Calculated properties

Compound  Symmetry  Method  Remark  Calculated VBM–CBM gap [eV]  experiment
Cd$_{2}$Mg$_{2}$Te$_{3}$Se  Cm, No. 8  HSE06  -  2.10  -
LiH$_{3}$As$_{2}$O$_{7}$  P-1, No. 2  HSE06  -  5.67  -
InBa$_{3}$As$_{3}$  Pnma, No. 62  HSE06  -  1.05  -
barium digermanide  Pnma, No. 62  HSE06  -  1.04  band gap = 1.0 eV (orthorhombic)
Hg2Cd3SeS4  I-4m2  HSE06  -  1.01  -
HfSmF$_{7}$  P2$_{1}$, No. 4  HSE06  4f levels left out  9.28  -
silver tetracyanoborate  P-43m, No. 215  HSE06  -  5.99  -
O3-ScNaO$_{2}$  -  HSE06  -  5.83  -
ZnMg$_{2}$As$_{2}$  P3m1, No. 156  evGW0  -  1.47  -
TbLi$_{3}$Te$_{3}$  R-3, No. 148  r2SCAN+rVV10  4f levels left out  2.10  -
NaCa2IO6  P21/c  HSE06  -  4.97  -
Sr$_{2}$CN$_{2}$Cl$_{2}$  C2/m, No. 12  HSE06  -  5.54  -
Sn$_{5}$S$_{6}$  C2/m, No. 12  HSE06  -  0.72  -
Sc3Ni2Ir  P-3m1  r²SCAN  -  0.00  -
Be2PN3  Cmc21  HSE06  -  6.32  -
CaFe5As3  P21/m  r2SCAN+rVV10  -  0.00  -
orthorhombic dicalcium silicide  -  HSE06  -  0.71  band gap = 0.9 eV (298 K)
GdScO3  Pnma  HSE06  -  6.19  -
Bi$_{2}$Pb$_{2}$Ca  Cmcm, No. 63  r²SCAN  -  0.00  -
ordered AlAs$_{0.5}$P$_{0.5}$  I-42d, No. 122  r2SCAN+rVV10  -  1.78  -
GaZn$_{2}$AgSe$_{4}$  I-4, No. 82  r²SCAN  -  1.01  -
ZrTl$_{2}$Se$_{3}$  P2$_{1}$/m, No. 11  GW (G₀W₀@HSE06)  -  1.38  -
InYTe$_{3}$  Cmc2$_{1}$, No. 36  HSE06  -  1.44  -
Cu$_{2}$GeO$_{3}$  Cc, No. 9  HSE06  -  1.55  -
Ba2SnS4  P21/c  HSE06  -  3.02  -
VO2  C2  HSE06  -  1.79  VO2 (monoclinic M1, P21/c): band gap = 0.6 eV
Zn$_{2}$HgMgS$_{4}$  I-42m, No. 121  GW (G₀W₀@HSE06)  -  3.30  -
NiHf$_{2}$Si$_{2}$  C2/m, No. 12  r²SCAN  -  0.00  -
ordered Sn$_{0.5}$Ge$_{0.5}$S$_{2}$  I-4, No. 82  HSE06  -  3.23  -
IrIn5  Pmma  r2SCAN+rVV10  -  0.00  -
Pd$_{2}$Pr$_{3}$Ge$_{3}$  Cmcm, No. 63  HSE06  4f levels left out  0.00  -
SrTiB$_{2}$O$_{6}$  R-3, No. 148  HSE06  -  4.83  -